We ran r2SCAN on RuFeLaP2 [I-4m2, #119] and found that its hydrostatic bulk modulus is 90.8 GPa. When GeS2O6 [P21/c, #14] is calculated with r2SCAN, the hydrostatic bulk modulus is 36.5 GPa. When Ir3RhLa2P4 [P-4m2, #115] is calculated with r2SCAN, the hydrostatic bulk modulus is 175 GPa. We ran r2SCAN on ordered Sn0.8Ge0.2S [I4, #79] and found that its hydrostatic bulk modulus is 35.0 GPa. When Bi2Ca2Se5 [P-3m1, #164] is calculated with r2SCAN+rVV10, the hydrostatic bulk modulus is 36.5 GPa. We ran r2SCAN+rVV10 on SrSbS3 [C2/m] and found that its hydrostatic bulk modulus is 28.3 GPa. We ran r2SCAN on ZnSiN2 [I-42d, #122] and found that its hydrostatic bulk modulus is 217 GPa. When AlCrV6 [Amm2, #38] is calculated with r2SCAN, the hydrostatic bulk modulus is 139 GPa. When cubic RuSrO3 [Pm-3m, #221] is calculated with r2SCAN, the hydrostatic bulk modulus is 175 GPa. In the lab, RuSrO3 (Pnma) shows a bulk modulus of 171.5 GPa (polycrystal, speeds of sound). We ran r2SCAN on ScGaO3 [Pnma] and found that its hydrostatic bulk modulus is 203 GPa. We ran r2SCAN on SnPtRuMg [Pmmm, #47] and found that its hydrostatic bulk modulus is 164 GPa. We ran r2SCAN on InFeSc4 [C2/c, #15] and found that its hydrostatic bulk modulus is 55.6 GPa. When V3Ca5O12Cl [P63/m, #176] is calculated with r2SCAN, the hydrostatic bulk modulus is 71.8 GPa. We ran r2SCAN on Sn3TiCa4Si4O20 [P-1, #2] and found that its hydrostatic bulk modulus is 120 GPa. When AgNi8Sc3 [R3m, #160] is calculated with r2SCAN, the hydrostatic bulk modulus is 157 GPa. We ran r2SCAN on SrGa4O7 [C2/c] and found that its hydrostatic bulk modulus is 101 GPa.